According to HSE, Co6PtNi in C2/m (+2.4% uniaxial strain along [100]) has a magnetic moment of 1.65 μB/atom. According to HSE, SrCuBr4 in I4/mcm has a magnetic moment of 0.17 μB/atom. At the DFT-LDA level, HfFe2 in Fd-3m (spins tetrahedral) shows a magnetic moment of 0.00 μB/atom. Experimentally, HfFe2 (MgCu2 type, Fd-3m) has a saturation moment per atom of 0.973 μB. At the DFT-LDA level, Co6PtPd in P4/mmm (+3.6% uniaxial strain along [110]) shows a magnetic moment of 1.41 μB/atom. At the DFT-LDA level, Ag2FeCuBi2O8 in P-4 shows a magnetic moment of 0.23 μB/atom. At the GGA-PBEsol level, IrTl2BiO8 in Cmmm shows a magnetic moment of 0.10 μB/atom. According to SCAN, Sc5CoGa4 in P4/mmm (-3% biaxial strain in the (001) plane) has a magnetic moment of 0.08 μB/atom. At the PBEsol+U level, GdCu2Al3 in P6/mmm shows a magnetic moment of 1.19 μB/atom. At the OFR2 level, Eu2O2Se in P-3m1 (on the lattice of Eu2O2S) shows a magnetic moment of 2.40 μB/atom. At the GAM level, L10 PdFe (remark: not the ground state) shows a magnetic moment of 0.00 μB/atom. In experiments on Fe0.5Pd0.5 (alloy, Fm-3m), the saturation moment per atom is 1.586 μB. At the GGA-PBEsol level, Mn4Ni3Al in Immm (remark: doubtful) shows a magnetic moment of 0.20 μB/atom. According to r2SCAN-L, UPt2Ge2 in I4/mmm has a magnetic moment of 0.00 μB/atom. At the r²SCAN level, VNiSi3 in P2/m shows a magnetic moment of 0.37 μB/atom. At the GGA-PBEsol level, Cr5Co in Cmmm (remark: not the ground state) shows a magnetic moment of 0.37 μB/atom. According to PBEsol+SOC, FeGaAl in Pmmm has a magnetic moment of 0.00 μB/atom. At the optPBE-vdW level, ZnRhF6 in R-3 shows a magnetic moment of 0.12 μB/atom. According to HSE, CdMnSSe in Pmm2 (spins alternating (010) planes) has a magnetic moment of 0.00 μB/atom. At the SCAN level, CrFCl2 in Immm (-1% biaxial strain in the (001) plane) shows a magnetic moment of 0.75 μB/atom. At the r²SCAN level, PdRu7Ge4 in P-3m1 shows a magnetic moment of 0.14 μB/atom. At the HSE level, uranium diantimonide (USb2) in P4/nmm shows a magnetic moment of 0.00 μB/atom. At the PBEsol+SOC level, CoNi3Cu4 in P4mm shows a magnetic moment of 0.39 μB/atom. According to SCAN, FeMg6Ge2 in P-62m (-4.5% biaxial strain in the (11-20) plane) has a magnetic moment of 0.22 μB/atom. At the GGA-PBEsol level, MnFe3 in Pmma (+4.5% uniaxial strain along [100]) shows a magnetic moment of 1.84 μB/atom. At the GGA-PBEsol level, neptunium disilicide (NpSi2) in C2/c (+3% biaxial strain in the (010) plane, other dimensions held) shows a magnetic moment of 0.00 μB/atom.